Cu3Au-type Ni3Pt was studied in DFT (PBEsol) (remark: doubtful), where its electronic density of states near the Fermi level (within about 0.2 eV) equals 1.683 states/eV per atom and its mean carrier speed at the Fermi energy equals 2.320 10⁵ m/s. MoN2W (space group P3m1) (+2.25% uniaxial strain along [0001], other dimensions held) was studied in DFT (PBEsol), where its electronic density of states near the Fermi level (within about 0.2 eV) equals 0.678 states/eV per atom, its E(ε) − E(0) equals 11.84 meV atom⁻¹ and its uniaxial normal stress (compression negative) equals 14.28 GPa. Within DFT (PBEsol), Nb2O6PbSr (space group P4/mmm) is found to have an electronic density of states near the Fermi level (within about 0.2 eV) of 0.305 states/eV per atom. HgSTeZn (space group R3m) was studied in rSCAN, where its electronic density of states near the Fermi level (within about 0.2 eV) equals 0.051 states/eV per atom. Within DFT (PBEsol), AlCV2 MAX phase (+1% biaxial strain in the (0001) plane) is found to have an electronic density of states near the Fermi level (within about 0.2 eV) of 0.559 states/eV per atom, an E(ε) − E(0) of 2.246 meV atom⁻¹ and a mean biaxial stress (tension positive) of 3.524 GPa. A sheet of TaSe2 was studied in DFT (PBEsol), where its electronic density of states near the Fermi level (within about 0.2 eV) equals 0.810 states/eV per atom. Within DFT (r2SCAN), IrMn6Ni (space group P-6m2) is found to have an electronic density of states near the Fermi level (within about 0.2 eV) of 0.758 states/eV per atom. Within DFT (LDA), CoGa2Ru (space group Fm-3m) (remark: doubtful) is found to have an electronic density of states near the Fermi level (within about 0.2 eV) of 0.416 states/eV per atom. Within PBEsol+D3(BJ), Na2InAl (space group F-43m) is found to have an electronic density of states near the Fermi level (within about 0.2 eV) of 0.162 states/eV per atom and a mean carrier speed at the Fermi energy of 6.207 10⁵ m/s. Within r²SCAN+SOC, AgIn (space group C2/m) (+1.5% biaxial strain in the (001) plane) is found to have an electronic density of states near the Fermi level (within about 0.2 eV) of 0.308 states/eV per atom, a mean carrier speed at the Fermi energy of 12.22 10⁵ m/s and a mean biaxial stress (tension positive) of 1.238 GPa. CuNb (space group P63/mmc) was studied in DFT (PBE) (remark: doubtful), where its electronic density of states near the Fermi level (within about 0.2 eV) equals 0.637 states/eV per atom and its ωp ∥ c equals 2.543 eV. TaTi3Si4 (space group Pmmm) was studied in DFT (PBE), where its electronic density of states near the Fermi level (within about 0.2 eV) equals 0.597 states/eV per atom. Within DFT (PBE), Cu2NiSn (space group Pm) (+0.5% uniaxial strain along [100]) is found to have an electronic density of states near the Fermi level (within about 0.2 eV) of 0.489 states/eV per atom. C2MoN3Nb4 (space group R-3m) (at 5 GPa) was studied in DFT (r2SCAN) (remark: doubtful: the k-mesh, or the interpolation on it, may be too coarse), where its electronic density of states near the Fermi level (within about 0.2 eV) equals 0.476 states/eV per atom. TiS2 (space group P-3m1) was studied in LDA (VWN), where its electronic density of states near the Fermi level (within about 0.2 eV) equals 0.209 states/eV per atom and its mean carrier speed at the Fermi energy equals 3.590 10⁵ m/s. Within vdW-DF-cx, B3FeN4 (space group P-6m2) (at 1 GPa) is found to have an electronic density of states near the Fermi level (within about 0.2 eV) of 0.157 states/eV per atom. S2Se2VW (space group P-6m2) was studied in r²SCAN+rVV10, where its electronic density of states near the Fermi level (within about 0.2 eV) equals 0.269 states/eV per atom, its spin polarization near the Fermi level equals -47.52 % and its maximum spin magnetic moment on a single atom equals 0.968 μ_B. Within DFT (PBE), Co2RhRu (space group Cm) (+2% biaxial strain in the (010) plane) is found to have an electronic density of states near the Fermi level (within about 0.2 eV) of 1.349 states/eV per atom, a mean carrier speed at the Fermi energy of 2.672 10⁵ m/s, a spin polarization near the Fermi level of -3.03 %, a maximum spin magnetic moment on a single atom of 1.515 μ_B and a mean biaxial stress (tension positive) of 7.808 GPa. Within DFT (PBEsol), C2HfTa (space group R-3m) is found to have an electronic density of states near the Fermi level (within about 0.2 eV) of 0.285 states/eV per atom and a mean carrier speed at the Fermi energy of 7.296 10⁵ m/s. Cu5Y (space group P6/mmm) (on the lattice of YZn5) was studied in RPBE, where its electronic density of states near the Fermi level (within about 0.2 eV) equals 0.583 states/eV per atom. Within revPBE, Al3AsP3Sb (space group Pmm2) is found to have an electronic density of states near the Fermi level (within about 0.2 eV) of 0.210 states/eV per atom. simple cubic Bi was studied in DFT (PBEsol), where its electronic density of states near the Fermi level (within about 0.2 eV) equals 0.536 states/eV per atom and its mean carrier speed at the Fermi energy equals 17.15 10⁵ m/s. AgAlCu (space group I4mm) was studied in DFT (PBE), where its electronic density of states near the Fermi level (within about 0.2 eV) equals 0.232 states/eV per atom and its mean carrier speed at the Fermi energy equals 10.91 10⁵ m/s. GeTa (space group P63/mmc) was studied in DFT (PBEsol), where its electronic density of states near the Fermi level (within about 0.2 eV) equals 0.838 states/eV per atom and its mean carrier speed at the Fermi energy equals 3.909 10⁵ m/s. Within DFT (PBE), L12 Fe3Ge is found to have an electronic density of states near the Fermi level (within about 0.2 eV) of 0.702 states/eV per atom, a spin polarization near the Fermi level of -61.59 % and a maximum spin magnetic moment on a single atom of 2.154 μ_B. As measured, it has an ordered moment of 2.2 μB (for Fe, magnetization and Mossbauer spectroscopy). AgAlPdTi (space group F-43m) (on the lattice of TiPdAgGa) was studied in DFT (PBEsol), where its electronic density of states near the Fermi level (within about 0.2 eV) equals 0.534 states/eV per atom and its mean carrier speed at the Fermi energy equals 2.410 10⁵ m/s. Within DFT (PBEsol), Si4TiZr (space group F222) (+3% uniaxial strain along [001]) is found to have an electronic density of states near the Fermi level (within about 0.2 eV) of 0.371 states/eV per atom, an E(ε) − E(0) of 15.05 meV atom⁻¹ and a uniaxial normal stress (compression negative) of 10.05 GPa. Within DFT (PBEsol), HfSi4V3 (space group Pm) is found to have an electronic density of states near the Fermi level (within about 0.2 eV) of 0.765 states/eV per atom. Within WC, NTa (space group P63mc) is found to have an electronic density of states near the Fermi level (within about 0.2 eV) of 0.214 states/eV per atom. TaCo2 (space group Fd-3m) was studied in LDA (VWN), where its electronic density of states near the Fermi level (within about 0.2 eV) equals 1.544 states/eV per atom and its maximum spin magnetic moment on a single atom equals 0.000 μ_B. CdCu2Sn (space group P-6m2) (-1.2% biaxial strain in the (11-20) plane) was studied in DFT (PBEsol), where its electronic density of states near the Fermi level (within about 0.2 eV) equals 0.433 states/eV per atom, its mean carrier speed at the Fermi energy equals 9.930 10⁵ m/s and its mean biaxial stress (tension positive) equals -0.849 GPa. Within r²SCAN+rVV10, CdI2-type Cl2Fe (started as C2/m) is found to have an electronic density of states near the Fermi level (within about 0.2 eV) of 0.698 states/eV per atom, a mean carrier speed at the Fermi energy of 1.665 10⁵ m/s, a spin polarization near the Fermi level of -100 % and a maximum spin magnetic moment on a single atom of 3.608 μ_B. When Cl2Fe (rhombohedral, R-3m) is measured, the ordered moment is 4.5 μB (for Fe, neutron diffraction).